First-principles data

## dhcp palladium (P63/mmc)
PET-OMAD-S (machine-learned potential) results
remark: without LO-TO splitting
ω_max(Γ): 229 cm^-1

## titanium monosilicide (Cmmm), (010) in-plane biaxial strain of -0.8%
r2SCAN meta-GGA results
near-Fermi-level density of states (DOS, window half-width ≈ 0.2 eV): 0.526 states/eV per atom
strain energy per atom: 1.580 meV per atom
average of the two in-plane principal stresses (tension taken as positive): -1.819 GPa

## zirconium titanate (Cmmm), under +4.5% shear between [100] and [010]
rigid-ion Morse (force field) results
strain energy per atom: 4.850 meV per atom
shear stress τ: 2.968 GPa

## ZnGeN2 (R3m), -1.6% biaxial strain in the (0001) plane
PW91 results
remark: without LO-TO splitting
ω_max(Γ): 746 cm^-1
measured: unstrained ZnGeN2 (Pna21): highest zone-centre phonon = 785.9 cm⁻¹ (single crystal, polarized micro-Raman)

## CdSbS2Br (C2/m), under uniaxial strain of +3% in the [100] direction, other dimensions fixed
r2SCAN meta-GGA results
static εr: 35.7

## Ba3ZrTi2O9 (Pmm2), (001)-plane biaxial strain: +3.6%, cell clamped out of plane
DFT-LDA results
remark: doubtful
directionally averaged hole effective mass (harmonic mean): 1.287 m_e

## rocksalt barium selenide, (001) in-plane biaxial strain of +0.8%
rev-vdW-DF2 results
V/N: 36.9 Å3/atom
measured: unstrained BaSe (Fm-3m): volume = 35.94 Å³/atom (diffraction)

## cesium nickel chloride (P63/mmc)
vdW-DF-cx results
V/N: 25.6 Å3/atom
measured: volume = 25.93 Å³/atom (100 K, diffraction)